Calculated properties

HSE12 predicts that Cd3BeTeS3 (R3m) (remark: without LO-TO splitting) has a highest optical phonon frequency at Γ of 452 cm^-1. vdW-DF3-opt1 predicts that 1T-TiS2 (uniaxial [11-20] strain of -1%) has an average volume per atom of 18.3 A^3/atom. In experiments on unstrained TiS2 (P-3m1), the volume is 18.96 Å³/atom (diffraction). PET-OMAD-S (machine-learned potential) predicts that BiInTe2 (R3m) has an average volume per atom of 32.8 A^3/atom. r²SCAN gives B19 PtMo an average volume per atom of 15.1 A^3/atom.